Task: estimate the r2SCAN+D4 result for C10H10F6IN2P [C2/m].
Answer: mean atomic volume 11.8 Å3/atom
Experimentally, it has a volume of 12.15 Å³/atom (100 K, diffraction).

Task: estimate the HSE06+D3 result for C4H6N4O3Se2 [P-1].
Answer: mean atomic volume 11.4 Å3/atom